Calculated properties

Formula & Symmetry & System & lab value & Theory & Remark & Volume [Å³/atom] \\
\hline
cubic CaF2 & - & -3% biaxial strain in the (110) plane & unstrained CaF2 (Fm-3m): volume = 13.59 Å³/atom (298 K, diffraction) & SCAN+rVV10 & - & 12.9 \\
Mg7S2Se2Te3 & R3m & - & - & PET-OMat-S+D3(BJ) (machine-learned potential) & - & 27.6 \\
C4HN5 & P2_1/c & +0.5% uniaxial strain along [100] & unstrained C4HN5 (P21/c): volume = 12.72 Å³/atom (200 K, diffraction) & r²SCAN+D3(BJ) & - & 12.3 \\
Fe5Si & P-3m1 & - & - & r²SCAN+rVV10 & doubtful & 11.4 \\
Cd3PbSe2S2 & P1 & Cm order with 54% unlike pairs & - & GGA-PBEsol & - & 26.8 \\
Cu7Pt5 & Cm & -1.5% biaxial strain in the (001) plane & - & CHGNet 0.3.0 (machine-learned potential) & - & 13.5 \\
Hg2Mg2SSe3 & R3m & - & - & GGA-PBEsol & - & 26.6 \\
GaAg2AsSe4 & I-4 & - & - & PET-OMat-S+D3(BJ) (machine-learned potential) & - & 26.1 \\
GaAlSe3 & Pmm2 & - & - & r²SCAN & - & 25.3 \\
PbTaY & P4/nmm & - & - & BEEF-vdW & - & 24.8 \\
CoSCl & C2/m & - & - & LDA & - & 16.1 \\
GaYO3 & R3c & - & - & GGA-PBEsol & - & 11.2 \\
LuRbTe2 & P6_3/mmc & - & - & r²SCAN+SOC & - & 36.2 \\
TiW2CrN4 & P3m1 & P3m1 order with 14% unlike pairs & - & PET-OMat-S (machine-learned potential) & - & 9.8 \\
SnPb3Se4 & C2/m & - & - & vdW-DF-cx & - & 29.0 \\
CuPdPtFe & F-43m & - & - & r²SCAN & - & 13.6 \\
PbGe2Si5 & Pmm2 & at 6 GPa & - & GGA-PBEsol & - & 21.1 \\
B20 FeSi & - & +1.5% uniaxial strain along [110] & - & HSE & - & 10.6 \\
CuAg4Co3 & P2/m & +1.5% biaxial strain in the (001) plane & - & PET-OMat-S (machine-learned potential) & - & 14.9 \\
Kr & Fm-3m & - & - & r²SCAN+D3(BJ) & - & 46.3 \\
CO & Pnma & - & - & r²SCAN+rVV10 & - & 19.0 \\
CuZrSi & P6_3/mmc & - & - & OFR2 & - & 15.6 \\
TiCu2Rb2S4 & P4_2/mcm & +1% biaxial strain in the (001) plane & unstrained TiCu2Rb2S4 (P42/mcm): volume = 22.95 Å³/atom (153 K, diffraction) & r²SCAN & - & 23.4 \\
Sn3Ba8GeP8 & P1 & -1.6% biaxial strain in the (001) plane & - & r²SCAN & - & 30.9 \\